{"compound": "GaCuV4", "space_group": "Cmmm", "method": "DFT-PBEsol", "calculated Eg [eV]": 0.0}
{"compound": "InScSe2", "space_group": "Cm", "method": "DFT-r2SCAN", "calculated Eg [eV]": 0.2}
{"compound": "Al2Ag2La", "space_group": "I4/mmm", "system": "(110)-plane biaxial strain: -1.5%", "method": "DFT-PBEsol", "calculated Eg [eV]": 0.0}
{"compound": "ZnNiRhHf", "space_group": "I-4m2", "method": "DFT-HSE06", "calculated Eg [eV]": 0.0}
{"compound": "Zr2Se", "space_group": "P63/mmc", "system": "+1.5% biaxial strain in the (11-20) plane", "method": "DFT-HSE06", "calculated Eg [eV]": 0.0}
{"compound": "Al3Ga2ZnTa6", "space_group": "C2", "method": "DFT-r2SCAN", "calculated Eg [eV]": 0.0}
{"compound": "Sr4SSe3", "space_group": "Pmmm", "method": "DFT-HSE06", "calculated Eg [eV]": 3.1}
{"compound": "SnRhNb half-Heusler", "method": "DFT-HSE06", "calculated Eg [eV]": 1.3}
{"compound": "AlAuTi", "space_group": "F-43m", "method": "DFT-PBEsol", "calculated Eg [eV]": 0.7}
{"compound": "PtLiZn", "space_group": "I4mm", "system": "on the lattice of PtAuZn", "method": "DFT-PBEsol", "calculated Eg [eV]": 0.0}
{"compound": "AlIn3P3As", "space_group": "Amm2", "method": "GAM", "calculated Eg [eV]": 1.1}
{"compound": "BeCuAgGeTe4", "space_group": "I-4", "method": "DFT (LDA)", "calculated Eg [eV]": 0.0}
{"compound": "Ga2InBAs4", "space_group": "Pm", "method": "DFT-HSE06", "calculated Eg [eV]": 0.4}
{"compound": "BaSbAsBi", "space_group": "Cm", "method": "TASK", "calculated Eg [eV]": 0.4}
{"compound": "palladium diselenide", "space_group": "P2_1/c", "system": "+2% biaxial (001) strain at constant perpendicular cell length", "method": "rVV10", "calculated Eg [eV]": 0.0, "measured": "PdSe2 (orthorhombic, Pbca): band gap = 0.4 eV (polycrystal, thermal gap, p-type)"}
{"compound": "Pt5PdLa4Ca2", "space_group": "I4/mmm", "method": "DFT-HSE06", "calculated Eg [eV]": 0.0}
{"compound": "Ba3SrCu4Sb4", "space_group": "C2/m", "method": "HISS", "remark": "doubtful", "calculated Eg [eV]": 0.5}
{"compound": "BiNa2KO4", "space_group": "I-42m", "method": "DFT-HSE06", "calculated Eg [eV]": 3.2}
{"compound": "Mo2SSeTe2", "space_group": "R3m", "system": "(0001)-plane biaxial strain: +2.4%", "method": "revPBE0", "calculated Eg [eV]": 1.2}
{"compound": "Ga2In2AsSb2P", "space_group": "Pm", "method": "DFT (LDA)", "calculated Eg [eV]": 0.0}
{"compound": "ScTiRh", "space_group": "P-62m", "method": "HSE03", "calculated Eg [eV]": 0.0}
{"compound": "Hf2C", "space_group": "P-31m", "method": "DFT-HSE06", "calculated Eg [eV]": 0.0}
{"compound": "Al2Pt3Sr", "space_group": "P6/mmm", "system": "cell parameters taken from LaPt3Al2", "method": "DFT-HSE06", "calculated Eg [eV]": 0.0}
{"compound": "C2ClNO", "space_group": "P-1", "system": "at 1.5 GPa", "method": "DD-RSH-CAM", "calculated Eg [eV]": 7.1}
{"compound": "In2Al2AsBi3", "space_group": "R3m", "system": "on the lattice of In2Al2AsSb3", "method": "DFT-r2SCAN", "calculated Eg [eV]": 0.0}
{"compound": "Pb2MgSSe2", "space_group": "Cmc2_1", "method": "DFT-HSE06", "calculated Eg [eV]": 1.8}
{"compound": "KRbAl2Te4", "space_group": "P2/m", "method": "DFT-HSE06", "calculated Eg [eV]": 2.5}
{"compound": "Sr2Sb2O2S3", "space_group": "C2/m", "system": "(001)-plane biaxial strain: -1.2%", "method": "PBEsol+D3", "calculated Eg [eV]": 0.9, "measured": "unstrained Sr2Sb2O2S3 (P21/c): band gap = 2.44 eV (powder, diffuse reflectance)"}
{"compound": "h-BN-type magnesia", "system": "at 4 GPa", "method": "r²SCAN0", "calculated Eg [eV]": 6.4, "measured": "MgO (Fm-3m) at ambient pressure: band gap = 7.7 eV (direct, optical)"}
{"compound": "Sn", "space_group": "P-62m", "method": "HISS", "calculated Eg [eV]": 0.0, "measured": "Sn (α, Fd-3m): band gap = 0.0 eV (300 K)"}
{"compound": "MgSr2BN3", "space_group": "P4/mmm", "method": "r²SCANh", "calculated Eg [eV]": 1.5}
{"compound": "BiLi2RbBr3Cl3", "space_group": "P1", "method": "r²SCAN+D4", "calculated Eg [eV]": 4.0}